Calculated properties

- KSnH in Ama2: GGA-PBEsol formation energy -0.20 eV/atom
- tetragonal HfS4Si in I41/amd: PET-OMat-S (machine-learned potential) formation energy -0.99 eV/atom
- V2Co3 in I4/mmm: PET-OMat-S (machine-learned potential) formation energy -0.07 eV/atom
- monoclinic Ag2LaTe4Y in P21: optB88-vdW (remark: doubtful: it includes the strain energy of another functional's geometry) formation energy -0.97 eV/atom
- monoclinic Br3CdClK2 in Cm: LAK (remark: doubtful: it includes the strain energy of another functional's geometry) formation energy -1.80 eV/atom
- hexagonal CoO2Sn in P63/mmc: r²SCAN formation energy -1.05 eV/atom
- tetragonal MgPd2Pt in P4/mmm: r²SCAN formation energy -0.52 eV/atom
- Al3PAsSb in P3m1: GGA-PBEsol formation energy -0.31 eV/atom
- rhombohedral ordered Cd0.6Hg0.4Te in R3m: PET-MAD-S 1.6+D3(BJ) (machine-learned potential) formation energy -0.40 eV/atom
- monoclinic ordered Mg0.25Zn0.25Cd0.5Se in Cm: PBEsol+D3(BJ) (remark: doubtful: it includes the strain energy of another functional's geometry) formation energy -0.66 eV/atom
- orthorhombic AuBr3ClRb2 in Amm2: MACE-MPA-0 (machine-learned potential) formation energy -1.28 eV/atom
- tetragonal CuF4Sr in I4/mcm: LDA (remark: doubtful: it includes the strain energy of another functional's geometry) formation energy -3.01 eV/atom
- cubic F6InY in Fm-3m: r²SCAN formation energy -3.60 eV/atom
- trigonal ordered MoS0.75Se0.5Te0.75 in P3m1: optB88-vdW formation energy -0.57 eV/atom
- tetragonal ordered In0.2Ga0.8P in I-4: PBEsol+D3 (remark: doubtful: it includes the strain energy of another functional's geometry) formation energy -0.35 eV/atom
- AlPO4 in P2/c: GGA-PBEsol formation energy -2.46 eV/atom; vs measured: AlPO4 (P3221): formation enthalpy -1734 kJ/mol (298.15 K, HF solution calorimetry of Juza et al.)